DFT results

In the lab, Cu4O3 (I41/amd) shows a volume of 12.09 Å³/atom (diffraction). Cu₄O₃ (space group Fddd, orthorhombic) was studied in rev-vdW-DF2 (remark: open d shells are described poorly without a U), where its atomic volume equals 12.1 Å^3/atom. Al₄Mo (space group Cm, monoclinic) was studied in rev-vdW-DF2, where its atomic volume equals 16.1 Å^3/atom. In the lab, W (Im-3m) shows a volume of 15.85 Å³/atom (diffraction). tungsten (W) (space group Im3̄m, cubic) was studied in rev-vdW-DF2, where its atomic volume equals 16.0 Å^3/atom. As measured, Rh5B4 (P63/mmc) has a volume of 10.72 Å³/atom (diffraction). Rh₅B₄ (space group P6₃/mmc, hexagonal) was studied in rev-vdW-DF2 (remark: has imaginary modes), where its atomic volume equals 10.8 Å^3/atom. In experiments on Ta3P (P42/nbc), the volume is 16.16 Å³/atom (diffraction). Ta₃P (space group P4₂/nbc, tetragonal) was studied in rev-vdW-DF2, where its atomic volume equals 16.3 Å^3/atom. Measurements on Ni12P5 (I4/m) find a volume of 11.15 Å³/atom (diffraction). tetragonal Ni₁₂P₅ was studied in rev-vdW-DF2 (remark: has imaginary modes), where its atomic volume equals 11.0 Å^3/atom. Experimentally, Ti3O5 (C2/m) has a volume of 10.93 Å³/atom (diffraction). Within rev-vdW-DF2, Ti3O5 (space group C2/m) is found to have an atomic volume of 10.8 Å^3/atom. Hf₅Si₄ (space group P4₁2₁2, tetragonal) was studied in rev-vdW-DF2, where its atomic volume equals 17.7 Å^3/atom. In experiments on Co2P (Pnma), the volume is 10.92 Å³/atom (diffraction). Within rev-vdW-DF2, orthorhombic dicobalt phosphide (remark: a lower electronic state may exist) is found to have an atomic volume of 10.5 Å^3/atom. Measurements on Zn11Co2 (I-43m) find a volume of 13.86 Å³/atom (296 K, diffraction). γ-brass Zn₁₁Co₂ was studied in rev-vdW-DF2, where its atomic volume equals 13.6 Å^3/atom. Experiment gives Zr3O (R-3c) a volume of 17.83 Å³/atom (diffraction). Within rev-vdW-DF2, Zr₃O (space group R3̄c, rhombohedral) is found to have an atomic volume of 17.8 Å^3/atom. cubic zinc nitride was studied in rev-vdW-DF2, where its atomic volume equals 11.7 Å^3/atom. As measured, TaB2 (P6/mmm) has a volume of 8.98 Å³/atom (diffraction). AlB2-type tantalum diboride was studied in rev-vdW-DF2, where its atomic volume equals 9.2 Å^3/atom. α-Zr₅Si₄ was studied in rev-vdW-DF2, where its atomic volume equals 18.4 Å^3/atom. Zr₂P (space group Cmmm, orthorhombic) was studied in rev-vdW-DF2, where its atomic volume equals 18.8 Å^3/atom. In experiments on Ti6O (P-31c), the volume is 15.49 Å³/atom (diffraction). Ti₆O (space group P3̄1c, trigonal) was studied in rev-vdW-DF2, where its atomic volume equals 15.1 Å^3/atom. Within rev-vdW-DF2, Al₁₃Rh₄ (space group C2/m, monoclinic) is found to have an atomic volume of 15.7 Å^3/atom. Within rev-vdW-DF2, C14 Al₂Hf is found to have an atomic volume of 17.1 Å^3/atom. Experiment gives Sc (P63/mmc) a volume of 24.97 Å³/atom (diffraction). Within rev-vdW-DF2, α-scandium is found to have an atomic volume of 23.9 Å^3/atom. Measurements on V6Si5 (Ibam) find a volume of 13.22 Å³/atom (diffraction). Within rev-vdW-DF2, V₆Si₅ (space group Ibam, orthorhombic) is found to have an atomic volume of 13.0 Å^3/atom.